Formula & Symmetry & Case & lab value & Functional & Computed band gap E$_{g}$ [eV] \\
\hline
ordered In$_{0.5}$Al$_{0.5}$BP$_{2}$ & Pmm2, No. 25 & - & - & DFT-HSE06 & 1.07 \\
CaBi2 & P21/m & on the lattice of CaSb2 & unstrained CaBi2 (Cmcm): band gap = 0 eV (a metal, no gap) & DFT-HSE06 & 0.00 \\